As measured, TiCu (P4/nmm) has a volume of 14.22 Å³/atom (diffraction). PBEsol gives gamma-TiCu (P4/nmm) a cell volume per atom of 13.8 Å³ per atom. PBE predicts that W2Mo (P-3m1, #164) (remark: without LO-TO splitting) has a highest phonon wavenumber at q = 0 (without LO–TO splitting) of 226 cm⁻¹. PBEsol predicts that MgCuZn2O4 (Pm, #6) has a ⟨d⟩ from the Cu site to its 4 NNs of 1.971 angstrom. MACE-MPA-0 (machine-learned potential) gives Ge3C (P-4m2) a cell volume per atom of 16.9 Å³ per atom. revTPSS gives Ba2BiNbO6 (P4/mmm, #123) (P = 7.5 GPa) an electronic density of states near the Fermi level (within about 0.2 eV) of 0.139 states/eV per atom. PBEsol gives TaCd3 (Pm-3m, #221) (ε_biax = -1% in the (001) plane) an electronic density of states near the Fermi level (within about 0.2 eV) of 0.348 states/eV per atom, a Fermi velocity averaged over the Fermi surface of 5.492 10⁵ m/s, an E(ε) − E(0) of 2.290 meV/atom and an average in-plane normal stress (+ tensile, − compressive) of -1.876 GPa. In the lab, AgInSe2 (I-42d) shows a volume of 27.00 Å³/atom (diffraction). PBEsol predicts that chalcopyrite AgInSe2 has a cell volume per atom of 27.3 Å³ per atom. RPBE gives Ta3Te2 (Aem2, #39) (remark: doubtful: it includes the strain energy of another functional's geometry) a formation enthalpy of -0.14 eV/atom. WC predicts that a sheet of Hf4S3Te3Se2 (-2% biaxial strain in its plane) (remark: doubtful) has an E_vac − E_F of 5.07 eV. r²SCAN+D3(BJ) gives MgCd2SnO4 (Amm2, #38) a harmonic mean of the directional hole effective masses of 0.693 mₑ. AM05 gives ScBiFe2O6 (R3, #146) (antiferromagnetic order between adjacent (0001) planes) (remark: doubtful: it includes the strain energy of another functional's geometry) an energy difference E − E(FM start) of -247.8 meV per Fe atom. optB86b-vdW gives GaB3N2P2 (Pmm2, #25) (P = 2 GPa) a harmonic mean of the directional hole effective masses of 0.384 mₑ. PBE+D3(BJ) gives ZrSn4S10 (P-3m1, #164) (+1.6% equibiaxial strain in (0001), other strain components zero) a calculated electronic band gap of 0.96 eV. PBE0@PBE gives W3MoSe7Te (P3m1, #156) (uniaxially strained by +2% along [1-100]) a calculated smallest valence-to-conduction band gap at the same k-point of 2.202 eV. PBE gives RhCoAu2 (C2/m) a net magnetic moment μ of 0.62 μB per atom. LDA predicts that ordered ZrS1.5Se0.5 (P3m1, #156) has a cell volume per atom of 21.9 Å³ per atom.